First-principles data

We ran r2SCAN meta-GGA on Hf12Zr24C36O (P2/m) (treated as non-magnetic) and found that its average volume per atom is 12.8 Å3/atom.
We ran r2SCAN+rVV10 on a (102)-oriented surface of InSn3Bi (P21/m) and found that its surface energy per unit area is 0.49 J m⁻².
We ran DD-RSH-CAM, as a correction to r2SCAN on a (001)-oriented surface of Zr3GeO8 (I-42m) and found that its ionisation energy (DD-RSH-CAM) is 9.35 eV and its DD-RSH-CAM electron affinity is 2.61 eV.
We ran HSE06 hybrid DFT on β-NbON and found that its net spin moment is 0.00 μB/atom.
We ran r2SCAN meta-GGA on a (110)-oriented surface of CaZnGa3 (I4mm) and found that its surface energy per unit area is 0.90 J m⁻².
We ran the study of doping limits (r2SCAN, against HSE06's band edges) on Al5Sb3Te3 (Pmm2) and found that its n-type doping limit (E_CBM − E_F) is 0.12 eV and its p-type Fermi level limit above E_v is -0.03 eV.
When Mg5SeS4 (R-3m) is calculated with HSE06 hybrid DFT, the calculated smallest direct gap is 3.89 eV, the calculated band gap including spin-orbit coupling is 2.78 eV, the D_calc is 3.02 g/cm3 and the decomposition energy ΔE_d (compound minus competing phases) is 12 meV atom⁻¹.
When Ba4Nb2O9 (P63/m) is calculated with r2SCAN meta-GGA, the position of the hole polaron level relative to the valence band edge is 2.45 eV and the energy gain upon hole self-trapping is 0.913 eV.
When the (001) surface of SrTa2Ir2 (I4/mmm) is calculated with r2SCAN meta-GGA, the workfunction is 2.48 eV.
When Mg28HgCd2ZnO32 (I4/mmm) is calculated with r2SCANh, the calculated band gap including spin-orbit coupling is 3.75 eV, the D_calc is 4.49 g/cm3 and the decomposition energy ΔE_d (compound minus competing phases) is 64 meV atom⁻¹.
We ran r2SCAN+U on Nd3FeO6 (Cmc21) and found that its D_calc is 6.46 g/cm3 and its decomposition energy ΔE_d (compound minus competing phases) is 9 meV atom⁻¹.
We ran HISS on PtSi64 (R-3m) and found that its calculated HISS band gap is 1.05 eV.
When a (010)-oriented surface of MgCuZn (Imma) is calculated with r2SCAN meta-GGA, the surface energy per unit area is 1.43 J m⁻².
When CsBe4(BO3)3 (Pnma) is calculated with HSE06 hybrid DFT, the calculated energy band gap is 7.23 eV.
When Li4Mn3Cl10 (C2/m) is calculated with r2SCAN+U+rVV10 (remark: the magnetic order is undecided), the largest atomic magnetic moment is 4.48 μB, the μ_0M is 0.17 T and the energy change from FM to the most stable non-FM ordering is -1 meV per magnetic atom.
When a (0001)-oriented surface of tetradymite-type Sb2Te2Se (R-3m) is calculated with r2SCAN+rVV10, the surface energy per unit area is 0.16 J m⁻².
As measured, AgAlTe2 (I-42d) has a band gap of 2.27 eV (chalcopyrite, direct). We ran DD-r2SCANH with spin-orbit coupling on chalcopyrite AgAlTe2 and found that its calculated energy band gap is 2.19 eV.
When a (210)-oriented surface of MoCoB2 (Pnma) (treated as non-magnetic) is calculated with r2SCAN meta-GGA, the workfunction is 4.92 eV.
When alpha-B (R-3m) is calculated with G0W0 from r2SCAN, the minimum vertical band gap from one-shot GW with spin-orbit coupling is 2.48 eV and the lowest direct bandgap relative to the fundamental bandgap (one-shot GW with spin-orbit interaction) is 0.38 eV.
When a (151)-oriented surface of Sc2Pt4Al3 (Cmce) is calculated with r2SCAN meta-GGA, the adsorption energy E_ads of F at the r2SCAN level is -2.225 eV.
We ran r2SCAN+rVV10 on Cu2GaAlTe4 (I-4) and found that its D_calc is 5.65 g/cm3, its decomposition energy ΔE_d (compound minus competing phases) is 1 meV atom⁻¹ and its cohesive energy is 3.49 eV atom⁻¹.
We ran HSE06 with spin-orbit coupling where it matters, averaged at 300 K, over all directions on AgMg2InS4 (Pmn21) (carriers: holes) and found that its average effective mass of holes with the HSE06 hybrid functional is 1.57 m_0.
When LaBi3Se6 (P21/m) is calculated with HSE06 hybrid DFT, the calculated energy band gap is 1.57 eV.
When a (121)-oriented surface of orthorhombic perovskite YInO3 is calculated with r2SCAN+rVV10, the surface energy per unit area is 1.49 J m⁻².
We ran r2SCAN+rVV10 on Ba2SnSb3 (Pnma) and found that its formation energy is -0.84 eV atom⁻¹.
We ran HSE06 hybrid DFT on HfNiGe (Pnma) and found that its calculated energy band gap is 0.00 eV.
As measured, LiTaO3 (R3c) has a smallest direct gap of 4.9 eV (298 K) and a band gap of 4.7 eV. When ferroelectric LiTaO3 (R3c) is calculated with HSE06 hybrid DFT, the calculated smallest direct gap is 5.46 eV and the calculated band gap including spin-orbit coupling is 5.31 eV.
In experiments on TeO3 (R-3c), the volume is 11.27 Å³/atom (diffraction). We ran HSE06 hybrid DFT on TeO3 (R-3c) and found that its average volume per atom is 11.5 Å3/atom.
When Na2ZnSiO4 (Pc) is calculated with a calculation of effective masses (r2SCAN on HSE06's structure, without spin-orbit coupling), the energy separation to the next band at the valence band maximum is 0.06 eV.
We ran r2SCAN+U on SrBiGaTiO6 (R3) and found that its net spin moment is 0.00 μB/atom.
When Mg2Al2Po5 (P-3m1) is calculated with r2SCAN+rVV10, the D_calc is 6.50 g/cm3, the decomposition energy ΔE_d (compound minus competing phases) is 42 meV atom⁻¹ and the cohesive energy is 3.04 eV atom⁻¹.
When Pd7Se2 (P21/c) is calculated with r2SCAN meta-GGA, the modulus of elasticity in shear is 33 GPa and the Young's modulus (Y) is 92 GPa.